When Mg3Pt2PdGa3 (No. 189) is calculated with SevenNet-0 (machine-learned potential) (remark: doubtful: it relaxed to a cell whose proportions differ from the given one's by over 8%), the atomic volume is 17.0 Å3/atom. We ran PET-OMAD-S (machine-learned potential) on RbZnInAs2 (C2/m) and found that its atomic volume is 28.5 Å3/atom. When HfZr2TiO8 (No. 21) is calculated with hybrid DFT (HSE06), the atomic volume is 13.4 Å3/atom. When CaCu2AsSb (No. 156) is calculated with DFT (r2SCAN), the atomic volume is 21.2 Å3/atom. When bcc In is calculated with DFT (r2SCAN), the atomic volume is 26.7 Å3/atom. Measurements on In (I4/mmm) find a volume of 26.14 Å³/atom (diffraction). We ran DFT (PBEsol) on Zn4SSePoTe (I-4) and found that its atomic volume is 24.9 Å3/atom. When zircon-type TmVO4 is calculated with DFT (r2SCAN), the atomic volume is 13.0 Å3/atom. When TmVO4 (I41/amd) is measured, the volume is 12.66 Å³/atom (diffraction). We ran DFT (PBEsol) on In5SnSb2AsTe (P1) and found that its atomic volume is 33.7 Å3/atom. We ran DFT (PBEsol) on Fe2PtNi5 (No. 55) and found that its atomic volume is 11.3 Å3/atom. When Ba2HfZrO6 (No. 225) is calculated with PET-OMat-S (machine-learned potential), the atomic volume is 15.0 Å3/atom. We ran DFT (r2SCAN) on Sc3InN4 (No. 15) and found that its atomic volume is 11.8 Å3/atom. When Cu2ZrAs2 (No. 164) is calculated with PET-OMAD-S (machine-learned potential), the atomic volume is 16.7 Å3/atom.